First-principles data

With AM05, we obtain for Be3Al in P-6m2 a density of states within about 0.2 eV of the Fermi level of 0.320 states/eV per atom and a mean Fermi velocity of 8.163 10⁵ m/s.

With DFT-PBEsol, we obtain for L12 ScPd3 in Pm-3m a density of 9.847 g/cm³, a mean distance to the nearest neighbour of 2.790 Å, a lattice constant a of 3.945 Å and a mean distance from the Sc site to its 12 nearest neighbours of 2.790 Å. When it is measured, a = 3.958 Å (diffraction).

With PET-OMAD-S+D3(BJ) (machine-learned potential), we obtain for 33R-carborundum a volume of 10.2 Å³ per atom. Measurements on SiC (P3m1) find a volume of 10.35 Å³/atom (diffraction).

Calculations on MgO (magnesia) (at 3 GPa) with rigid-ion Morse (force field) yield a volume of 9.4 Å³ per atom. Experimentally, MgO (Fm-3m) at ambient pressure has a volume of 9.34 Å³/atom (diffraction).

With DFT (LDA), we obtain for HfNF in F-43m, cubic a shear modulus (Hill average) of 98.08 GPa, a Young's modulus (Hill average) of 259.9 GPa, an elastic constant C11 of 505.5 GPa, an elastic constant C12 of 118.1 GPa and an elastic constant C44 of 59.89 GPa.

With DFT-PBEsol, we obtain for NbSn3Se8 in Cmmm, orthorhombic (at 1 GPa) a lattice constant a of 9.584 Å, a lattice constant b of 13.34 Å, a lattice constant c of 4.624 Å, a density of 6.070 g/cm³ and a mean distance to the nearest neighbour of 2.680 Å.

With DFT-PBEsol, we obtain for CuAsSe2 in P-4m2 a density of states within about 0.2 eV of the Fermi level of 0.361 states/eV per atom and a mean Fermi velocity of 3.983 10⁵ m/s.

Calculations on Mo (molybdenum) with MACE-MPA-0 (machine-learned potential) yield an energy relative to the fcc structure of -421.0 meV/atom.